Q: What does r2SCAN+U give for VEu2O4 (I4/mmm)?
A: The energy of the trivalent state above the divalent one is 0.80 eV per ion and the shrinkage in volume from the divalent to the trivalent state is 0.4 %.

Task: estimate the r2SCAN+U result for Ba6Cr5SiO16 (R3) (remark: the magnetic order is undecided).
Answer: largest atomic moment 2.39 μB, magnetisation 0.00 T and lead of parallel spins over the best other order -97 meV per magnetic atom

Task: estimate the DFT-r2SCAN result for LiZnPO4 (Pna21).
Answer: formation energy -2.33 eV per atom

Q: What does DFT-PBE give for ReOs2S4Cl3 (Cm)?
A: The formation energy is -0.54 eV per atom.

Q: What does DFT-HSE06 give for LaRbS2 (R-3m)?
A: The volume is 30.8 Å³ per atom.
In experiments on it, the volume is 30.54 Å³/atom (293 K, diffraction).

Q: What does r2SCAN+U give for Au3Fe4CaO12 (Im-3)?
A: The density is 7.99 g/cm³, the energy above competing phases is 41 meV/atom and the states at Fermi level is 0.67 per eV per atom.

Q: What does r2SCAN+rVV10 give for Tl2PdCl6 (Fm-3m)?
A: The formation energy is -0.98 eV per atom.

Task: estimate the r2SCAN+rVV10 result for PtMn2Te3I2 (P-3m1).
Answer: formation energy -0.59 eV per atom

Task: estimate the DFT-r2SCAN result for VMnNiO5 (C2/c).
Answer: volume 11.7 Å³ per atom

Q: What does DFT-HSE06 give for B8Se12S3I6 (P2_1/m)?
A: The computed least direct gap is 2.06 eV.

Task: estimate the r2SCAN+rVV10 result for basic mercury(II) sulfate (P-1).
Answer: formation energy -0.94 eV per atom
In experiments on Hg3O2(SO4) (schuetteite, P3121), the formation enthalpy is -0.9664 eV/atom (298.15 K).

Task: estimate the DFT-r2SCAN result for alpha-tellurium(IV) oxide (P4_12_12).
Answer: density 5.87 g/cm³, energy above competing phases -63 meV/atom and cohesive energy 3.71 eV/atom
Experimentally, it has a density of 5.99 g/cm³ (paratellurite, 298 K) and a cohesive energy of 3.57 eV per atom (heats of formation).